First-principles data

DFT (r2SCAN) gives BeAl2GeN4 in I-4 a calculated lowest direct bandgap of 3.85 eV.

hybrid DFT (HSE06) predicts that Mg3Sn6As8 in P4332 has a calculated lowest direct bandgap of 1.55 eV.

hybrid DFT (HSE06) predicts that BaIn2O4 in P21/c has a calculated lowest direct bandgap of 2.74 eV and a calculated Eg^SOC of 2.74 eV. As measured, it has a band gap of 2.8 eV (monoclinic, powder, diffuse reflectance).

hybrid DFT (HSE06) predicts that B2O3 in I213 has a calculated lowest direct bandgap of 8.53 eV.

hybrid DFT (HSE06) gives Ag2In2Te3S in C2 a calculated lowest direct bandgap of 1.06 eV and a calculated Eg^SOC of 0.91 eV.

hybrid DFT (HSE06) gives B2Te2O9 in Pnnn a calculated lowest direct bandgap of 3.80 eV, a volumetric mass density of 3.77 g/cm^3 and a decomposition energy ΔEd (compound minus competing phases) of 20 meV/atom.

hybrid DFT (HSE06) predicts that Cd2B2O5 in P-1 has a calculated lowest direct bandgap of 4.34 eV, a volumetric mass density of 5.10 g/cm^3 and a decomposition energy ΔEd (compound minus competing phases) of -3 meV/atom.

hybrid DFT (HSE06) gives SrBiFeTiO6 in Pc a calculated lowest direct bandgap of 3.67 eV.